Simulation summary

Bi2FeAlO6 (space group R3), (0001) biaxial strain, ε∥ = +3%, ε⊥ = 0 by PBEsol0 (remark: not the ground state) -> calculated VBM–CBM gap 3.81 eV
δ-NbN by PBEsol (remark: doubtful) -> DOS within ~0.2 eV of EF 0.434 states/eV per atom
SiSH2 (space group P4/mmm) by PBE -> theoretical density 2.058 g/cm3, mean nearest-neighbour (NN) spacing 1.817 Å, lattice parameter along the a axis 3.388 Å, c 4.370 Å, average S-site bond length (2 nearest neighbors) 2.185 Å
IrNiSi4 (space group C2/m) by LDA -> DOS within ~0.4 eV of EF 0.206 states/eV per atom
SnSi5 (space group P3m1), shear strain of +1.2% between the [0001] and [11-20] directions by PET-MAD-S 1.6 (machine-learned potential) -> E_strained − E_unstrained 0.358 meV per atom, shear stress 0.432 GPa
Bi3AsSe6, nanosheet, uniaxially strained by +1.2% along a shortest lattice vector by r²SCAN -> directionally averaged hole effective mass (harmonic mean) 1.249 mₑ
Zr3Si5C8 (space group P-4), (100)-plane biaxial strain: +0.5% by MS2 -> directionally averaged hole effective mass (harmonic mean) 0.849 mₑ, E_strained − E_unstrained 0.425 meV per atom, direction-averaged in-plane stress σip (positive for tension) 1.199 GPa
cubic perovskite BaZrO3, (110)-plane biaxial strain: +1% by PBEsol -> volume per atom 14.9 Å³ per atom [experimental value: unstrained BaZrO3 (Pm-3m): volume = 14.73 Å³/atom (diffraction)]
MgCdF4 (space group Cmmm), +3% biaxial strain in the (010) plane, other dimensions held by PBEsol (remark: doubtful) -> lowest ω_opt(Γ) (< 0 if imaginary) 87.15 cm⁻¹
Ag3PS4 (space group Pmn2_1) by r²SCAN -> volume per atom 21.5 Å³ per atom [experimental value: volume = 21.32 Å³/atom (diffraction)]
ordered RuGe0.25Si0.75 (space group R3) by PET-OMat-S (machine-learned potential) -> B0 187 GPa
ordered In0.75Ga0.25 (space group Cmmm) by WC -> lowest ω_opt(Γ) (< 0 if imaginary) 25.55 cm⁻¹